Simulation summary

crystal	space group	theory	volume [Å³/atom]	experiment
Ni-Cu compound NiCu$_{5}$	P2/m, no. 10	SevenNet-l3i5 (machine-learned potential)	12	-
monoclinic In$_{2}$Ge$_{2}$O$_{7}$	-	DFT-PBEsol	13	volume 12.73 Å³/atom (300 K, diffraction)